* antifluorite potassium telluride, +2% uniaxial strain along [001]: PW91 (remark: doubtful) direction-averaged hole mass m_h (harmonic mean) 2.452 m_e
* MgCd2Te3 (I-4m2, #119): DFT-r2SCAN direction-averaged hole mass m_h (harmonic mean) 0.295 m_e
* beta-cristobalite silica (I-42d, #122), -1% uniaxial strain along [001]: WC direction-averaged hole mass m_h (harmonic mean) 3.140 m_e
* InAlPAs (Pmm2, #25), -0.5% biaxial strain in the (001) plane: RPBE direction-averaged hole mass m_h (harmonic mean) 0.168 m_e, energy relative to the unstrained structure 0.382 meV per atom, direction-averaged in-plane stress σ_ip (positive for tension) -0.477 GPa
* Na3YLu2S6 (C2/m, #12): DFT (LDA) direction-averaged hole mass m_h (harmonic mean) 0.480 m_e, highest Gamma-point phonon wavenumber of the calculated cell 287.3 1/cm, excess enthalpy over a mechanical mixture of R-3m NaYS2 and R-3m NaLuS2 0.962 meV per atom
* Cd2TiSnO6 (R3, #146): DFT-PBE (remark: doubtful) direction-averaged hole mass m_h (harmonic mean) 1.290 m_e
* fluorite cadmium fluoride (Fm-3m, #225), at 12 GPa: DFT-PBEsol direction-averaged hole mass m_h (harmonic mean) 2.825 m_e
* c-boron arsenide: PBE+D3 direction-averaged hole mass m_h (harmonic mean) 0.232 m_e
* B2AsSb (R3m, #160), +3% uniaxial strain along [0001]: DFT-r2SCAN direction-averaged hole mass m_h (harmonic mean) 0.217 m_e, energy relative to the unstrained structure 12.11 meV per atom, axial stress under uniaxial loading (tensile positive) 7.995 GPa
* CaCP2 (R-3m): DFT-PBEsol direction-averaged hole mass m_h (harmonic mean) 0.209 m_e, C11 35.87 GPa, C12 27.79 GPa, C13 29.42 GPa, C33 67.54 GPa
* MgZn2S2Se (I-4m2): GLLB-SC direction-averaged hole mass m_h (harmonic mean) 0.504 m_e
* rock-salt rubidium fluoride, at 1 GPa: DFT-PBE (remark: doubtful) direction-averaged hole mass m_h (harmonic mean) 2.569 m_e
* cadmium diarsenide (CdAs2) (I4122, #98), at 1 GPa: DFT-PBEsol (remark: doubtful: the gap is so narrow that the bands may be inverted) direction-averaged hole mass m_h (harmonic mean) 0.164 m_e; vs measured: CdAs2 (I4122) at ambient pressure: hole mass 0.094 m_e (along c, cyclotron resonance)
* diamond (carbon), +1% biaxial strain in the (001) plane: revPBE direction-averaged hole mass m_h (harmonic mean) 0.338 m_e; vs measured: unstrained C (diamond, Fd-3m): hole mass 0.75 m_e (Hall effective mass)
* K2PtCl6-type rubidium hexachlorotitanate: DFT-PBE (remark: doubtful) direction-averaged hole mass m_h (harmonic mean) 1.619 m_e
* gallium arsenide (GaAs), -3% biaxial strain in the (111) plane: DFT-PBE direction-averaged hole mass m_h (harmonic mean) 0.059 m_e, energy relative to the unstrained structure 21.36 meV per atom, direction-averaged in-plane stress σ_ip (positive for tension) -4.958 GPa; vs measured: unstrained GaAs (zincblende, F-43m): hole mass 0.45 m_e
* TlBiS2 (R-3m): DFT-PBE direction-averaged hole mass m_h (harmonic mean) 0.216 m_e
* ordered In0.5Al0.5P (P-4m2, #115), +2.4% biaxial strain in the (100) plane, other dimensions held: PBE+D3(BJ) direction-averaged hole mass m_h (harmonic mean) 0.242 m_e, energy relative to the unstrained structure 14.26 meV per atom, direction-averaged in-plane stress σ_ip (positive for tension) 3.934 GPa
* titanium orthosilicate (TiSiO4) (I-4m2, #119): DFT-PBE (remark: doubtful: the cell's symmetry or starting geometry may have kept it from a lower structure) direction-averaged hole mass m_h (harmonic mean) 1.623 m_e, Voigt–Reuss–Hill shear modulus 25.17 GPa, E_Hill 70.15 GPa
* VCoSi (F-43m): DFT-PBEsol direction-averaged hole mass m_h (harmonic mean) 0.686 m_e
* scheelite-type BaMoO4 (I41/a): DFT (LDA) (remark: doubtful) direction-averaged hole mass m_h (harmonic mean) 2.843 m_e
* 2H-silicon carbide (P63mc, #186), +1.5% shear strain between [0001] and [11-20]: GFN1-xTB (tight binding) direction-averaged hole mass m_h (harmonic mean) 1.052 m_e, energy relative to the unstrained structure 0.853 meV per atom, shear stress component 1.611 GPa; vs measured: unstrained SiC (phase not stated): hole mass 1 m_e
* InBPSb (R3m, #160), -1.5% biaxial strain in the (0001) plane: WC (remark: doubtful: the gap is so narrow that the bands may be inverted) direction-averaged hole mass m_h (harmonic mean) 0.164 m_e
* zinc-blende cadmium sulfide, at 4 GPa: DFT-r2SCAN direction-averaged hole mass m_h (harmonic mean) 0.348 m_e; vs measured: CdS (P63mc) at ambient pressure: hole mass 0.8 m_e (300 K)